{"formula": "Ni2SeO", "sg": "P4/mmm", "case": "at 2.5 GPa", "xc": "PBEsol", "lattice parameter along the a axis [angstrom]": 3.244, "length of lattice vector c [angstrom]": 4.520, "volumetric mass density [g cm⁻³]": 7.413, "average nearest-neighbor distance [angstrom]": 2.260, "minimum first-shell coordination distance d_min of Se [angstrom]": 2.260, "longest Se bond length in the first coordination shell [angstrom]": 2.294}
{"formula": "gallium aluminum phosphide (Ga₂AlP₃)", "sg": "C222", "case": "+1.5% biaxial strain in the (010) plane", "xc": "PBE", "lattice parameter along the a axis [angstrom]": 5.590, "length of lattice vector b [angstrom]": 16.30, "length of lattice vector c [angstrom]": 5.584, "volumetric mass density [g cm⁻³]": 3.386, "average nearest-neighbor distance [angstrom]": 2.394, "minimum first-shell coordination distance d_min of Al [angstrom]": 2.392}
{"formula": "intermetallic AgAl", "sg": "P-6m2", "xc": "PBE", "lattice parameter along the a axis [angstrom]": 2.967, "length of lattice vector c [angstrom]": 4.439, "volumetric mass density [g cm⁻³]": 6.619, "average nearest-neighbor distance [angstrom]": 2.804}
{"formula": "cesium rubidium hafnium fluoride (CsRbHfF₆)", "sg": "P3m1", "case": "+3% uniaxial strain along [11-20]", "xc": "PBE", "lattice parameter along the a axis [angstrom]": 6.384, "length of lattice vector c [angstrom]": 5.038, "volumetric mass density [g cm⁻³]": 4.679, "average nearest-neighbor distance [angstrom]": 2.244, "minimum first-shell coordination distance d_min of F [angstrom]": 2.015, "longest F bond length in the first coordination shell [angstrom]": 2.024}
{"formula": "Ag₂BiSbO₆", "sg": "R3", "xc": "LDA", "lattice parameter along the a axis [angstrom]": 5.560, "length of lattice vector c [angstrom]": 15.01, "volumetric mass density [g cm⁻³]": 7.963, "average nearest-neighbor distance [angstrom]": 2.074}
{"formula": "GaB₅N₄P₂", "sg": "Amm2", "xc": "PBE+D3(BJ)", "lattice parameter along the a axis [angstrom]": 6.724, "length of lattice vector b [angstrom]": 2.826, "length of lattice vector c [angstrom]": 15.15, "volumetric mass density [g cm⁻³]": 2.789, "average nearest-neighbor distance [angstrom]": 1.561}
{"formula": "ordered WS₁.₅Se₀.₅", "case": "nanosheet", "xc": "LDA", "lattice parameter along the a axis [angstrom]": 3.152, "length of lattice vector b [angstrom]": 5.454, "average nearest-neighbor distance [angstrom]": 2.401, "thickness between the outermost atoms [angstrom]": 3.271, "minimum first-shell coordination distance d_min of S [angstrom]": 2.376, "longest S bond length in the first coordination shell [angstrom]": 2.389}
{"formula": "TiTa", "sg": "R-3m", "xc": "PBEsol", "lattice parameter along the a axis [angstrom]": 2.915, "length of lattice vector c [angstrom]": 14.23, "volumetric mass density [g cm⁻³]": 10.88, "average nearest-neighbor distance [angstrom]": 2.908}
{"formula": "boron subphosphide", "sg": "R-3m", "case": "+1% uniaxial strain along [0001]", "xc": "PBE", "lattice parameter along the a axis [angstrom]": 5.985, "length of lattice vector c [angstrom]": 11.97, "volumetric mass density [g cm⁻³]": 2.571, "average nearest-neighbor distance [angstrom]": 1.774, "minimum first-shell coordination distance d_min of B [angstrom]": 1.750, "longest B bond length in the first coordination shell [angstrom]": 1.916, "observed": "unstrained B6P (rhombohedral, R-3m): a = 5.99, c = 11.84 Å; unstrained B6P (boron carbide type, R-3m): density = 2.597 g/cm³ (300 K, X-ray)"}
{"formula": "magnesium cyanamide", "sg": "R-3m", "xc": "PBE", "lattice parameter along the a axis [angstrom]": 3.301, "length of lattice vector c [angstrom]": 14.21, "volumetric mass density [g cm⁻³]": 2.389, "average nearest-neighbor distance [angstrom]": 1.479, "observed": "a = 3.273, c = 14.128 Å (powder X-ray diffraction)"}
{"formula": "strontium barium titanium oxide (SrBaTi₂O₆)", "sg": "P4/mmm", "case": "-2% biaxial strain in the (001) plane", "xc": "PBEsol", "lattice parameter along the a axis [angstrom]": 3.853, "length of lattice vector c [angstrom]": 7.966, "volumetric mass density [g cm⁻³]": 5.851, "average nearest-neighbor distance [angstrom]": 2.099, "minimum first-shell coordination distance d_min of Ba [angstrom]": 2.724, "longest Ba bond length in the first coordination shell [angstrom]": 2.815}
{"formula": "cobalt nickel silicide (CoNi₃Si₈)", "sg": "Pmmm", "case": "-1.5% biaxial strain in the (001) plane", "xc": "r2SCAN", "lattice parameter along the a axis [angstrom]": 3.733, "length of lattice vector b [angstrom]": 5.235, "length of lattice vector c [angstrom]": 7.660, "volumetric mass density [g cm⁻³]": 5.098, "average nearest-neighbor distance [angstrom]": 2.286, "minimum first-shell coordination distance d_min of Ni [angstrom]": 2.284}
{"formula": "lead zirconium hafnium oxide (Pb₂ZrHfO₆)", "sg": "Cm", "xc": "PBE", "lattice parameter along the a axis [angstrom]": 5.975, "length of lattice vector b [angstrom]": 5.905, "length of lattice vector c [angstrom]": 8.407, "volumetric mass density [g cm⁻³]": 8.735, "average nearest-neighbor distance [angstrom]": 2.124, "lattice angle β of the conventional cell [°]": 90.96}
{"formula": "In₂CO", "sg": "P4/mmm", "case": "+2% biaxial strain in the (001) plane", "xc": "PBE", "lattice parameter along the a axis [angstrom]": 3.508, "length of lattice vector c [angstrom]": 4.584, "volumetric mass density [g cm⁻³]": 7.585, "average nearest-neighbor distance [angstrom]": 2.292, "minimum first-shell coordination distance d_min of C [angstrom]": 2.292, "longest C bond length in the first coordination shell [angstrom]": 2.480}
{"formula": "Li₆PBi", "sg": "P-6m2", "xc": "PBE", "lattice parameter along the a axis [angstrom]": 4.543, "length of lattice vector c [angstrom]": 8.066, "volumetric mass density [g cm⁻³]": 3.244, "average nearest-neighbor distance [angstrom]": 2.565, "minimum first-shell coordination distance d_min of P [angstrom]": 2.572, "longest P bond length in the first coordination shell [angstrom]": 2.899}
{"formula": "tetragonal magnesium hydride", "xc": "LDA", "lattice parameter along the a axis [angstrom]": 4.427, "length of lattice vector c [angstrom]": 2.976, "volumetric mass density [g cm⁻³]": 1.498, "average nearest-neighbor distance [angstrom]": 1.906, "observed": "a = 4.517, c = 3.021 Å (rutile, 298 K), density = 1.45 g/cm³"}
{"formula": "LaSi₂TaO₈", "sg": "I-4m2", "case": "at 2.5 GPa", "xc": "PBEsol", "lattice parameter along the a axis [angstrom]": 6.831, "length of lattice vector c [angstrom]": 5.963, "volumetric mass density [g cm⁻³]": 6.016, "average nearest-neighbor distance [angstrom]": 1.736, "minimum first-shell coordination distance d_min of Ta [angstrom]": 2.127, "longest Ta bond length in the first coordination shell [angstrom]": 2.149}
{"formula": "lanthanum iron silicide (LaFeSi)", "sg": "P4/nmm", "case": "-0.5% uniaxial strain along [110]", "xc": "PBEsol", "lattice parameter along the a axis [angstrom]": 4.036, "length of lattice vector c [angstrom]": 7.038, "volumetric mass density [g cm⁻³]": 6.454, "average nearest-neighbor distance [angstrom]": 2.528, "minimum first-shell coordination distance d_min of La [angstrom]": 2.987, "longest La bond length in the first coordination shell [angstrom]": 3.303, "observed": "unstrained LaFeSi (PbFCl type, P4/nmm): a = 4.062, c = 7.179 Å"}
{"formula": "rhenium manganese oxide (Re₂MnO₆)", "sg": "P4₂/mnm", "xc": "PBE+U", "lattice parameter along the a axis [angstrom]": 4.768, "length of lattice vector c [angstrom]": 9.268}
{"formula": "WGeSi", "sg": "I4mm", "xc": "PBEsol", "lattice parameter along the a axis [angstrom]": 3.256, "length of lattice vector c [angstrom]": 8.016, "volumetric mass density [g cm⁻³]": 11.12, "average nearest-neighbor distance [angstrom]": 2.631, "minimum first-shell coordination distance d_min of W [angstrom]": 2.633, "longest W bond length in the first coordination shell [angstrom]": 2.731}
{"formula": "lithium titanium chromium oxide (Li₃Ti₄Cr₂O₁₃)", "sg": "C2/m", "xc": "PBE+U", "lattice parameter along the a axis [angstrom]": 14.74, "length of lattice vector b [angstrom]": 3.715, "length of lattice vector c [angstrom]": 9.790, "lattice angle β of the conventional cell [°]": 104.7}
{"formula": "LiMnGeO4", "sg": "P21/m", "xc": "PBE+U", "lattice parameter along the a axis [angstrom]": 5.030, "length of lattice vector b [angstrom]": 6.352, "length of lattice vector c [angstrom]": 5.081, "lattice angle β of the conventional cell [°]": 111.8}
{"formula": "niobium tungsten vanadium oxide (NbWV₂O₈)", "sg": "Pmmm", "xc": "PBE", "lattice parameter along the a axis [angstrom]": 2.925, "length of lattice vector b [angstrom]": 6.703, "length of lattice vector c [angstrom]": 6.777, "volumetric mass density [g cm⁻³]": 6.332, "average nearest-neighbor distance [angstrom]": 1.978}
{"formula": "Y2ScIn3N6", "sg": "C2", "case": "+0.8% uniaxial strain along [001]", "xc": "r2SCAN", "lattice parameter along the a axis [angstrom]": 5.825, "length of lattice vector b [angstrom]": 9.902, "length of lattice vector c [angstrom]": 5.868, "volumetric mass density [g cm⁻³]": 6.816, "average nearest-neighbor distance [angstrom]": 2.315, "minimum first-shell coordination distance d_min of N [angstrom]": 2.281}